| Crystal | Space group | System | measured | Theory | Remark | Result |
|---|---|---|---|---|---|---|
| AsSeF | P6₃mc, No. 186 | - | - | BLYP | doubtful: it relaxed to a cell whose proportions differ from the given one's by over 8% | lowest zone-centre optic mode frequency (negative when imaginary) -32.66 cm⁻¹; relative permittivity ε_r (electronic contribution, averaged over directions) 6.818; n_∞ (orientational average) 2.611 |
| Ge₂H₆Zn | P2₁/c, No. 14 | - | - | r²SCAN+D3(BJ) | - | harmonic mean of the directional hole effective masses 1.092 m_e |
| MgZrHg | P4/nmm | - | - | DFT (LDA) | - | DOS within ~0.2 eV of E_F 0.575 states/eV per atom |
| Fe3Pt2PdNi6 | Pmm2 | - | - | EAM (force field) | - | polycrystalline shear modulus in the Voigt-Reuss-Hill approximation 55.94 GPa; E_VRH 151.8 GPa; ν_H 0.357; longitudinal sound speed in the polycrystalline material 4.593 km/s; transverse sound velocity v_t of the polycrystalline aggregate 2.165 km/s; Debye temperature (elastic) 318.8 K |
| W₂MoS₄Te₂ | Cm, No. 8 | under uniaxial strain of +2% in the [010] direction | - | mTASK | - | calculated electronic band gap 1.02 eV |
| B2 FeAl | - | ε_biax = -0.8% in the (111) plane | - | PBEsol+DMFT | - | largest paramagnetic-state d-shell local moment at long times 0.558 μB; max. d-shell μ_inst 1.714 μB; m*/m_band 1.698 |
| InAlS2Se | Cmc21 | +3% biaxial strain in the (010) plane, other dimensions held | - | DFT (LDA) | - | calculated electronic band gap 1.21 eV |
| In₆PAs₂Sb₃ | Cm, No. 8 | - | - | DFT-PBEsol | - | ΔE_f -0.11 eV atom⁻¹ |
| Co4AlB | I422 | spins 120° spiral | - | DFT-PBEsol | - | DOS within ~0.4 eV of E_F 1.448 states/eV per atom; highest spin magnetic moment among all atomic sites 0.625 μB; ΔE with respect to the parallel-spin start 56.33 meV per Co atom |
| MgPbSe₂ | I4̄2d, No. 122 | - | - | DFT (LDA) | - | elastic stiffness constant C44 1.80 GPa |
| BaSrMnZn₂As₂O₂ | I4mm, No. 107 | ε_biax = +0.5% in the (001) plane | - | DFT (r2SCAN) | - | DOS within ~0.2 eV of E_F 0.057 states/eV per atom; degree of spin polarisation around E_F 40.68 %; highest spin magnetic moment among all atomic sites 4.351 μB; elastic strain energy 0.514 meV/atom; average in-plane stress (tensile positive) 0.921 GPa |
| Cd₂Zn₃Se₅ | I4̄m2, No. 119 | - | - | DFT (r2SCAN) | - | calculated smallest direct gap 1.383 eV |
| CuBSi₄N₄ | P4̄3m, No. 215 | - | - | v2-sregTM | doubtful: the gap is so narrow that the bands may be inverted | harmonic mean of the directional hole effective masses 1.209 m_e |
| Au2AlBO4 | I-4 | - | - | vdW-DF2 | - | DOS within ~0.2 eV of E_F 0.526 states/eV per atom |
| Ge5Si2 | R3m | - | - | LAK | - | harmonic mean of the directional hole effective masses 0.135 m_e |
| ScCo2 | Fd-3m | - | formation enthalpy = -97.5 kJ/mol (give or take 0.022, by direct synthesis calorimetry) | DFT (LDA) | doubtful | ΔE_f -0.46 eV atom⁻¹ |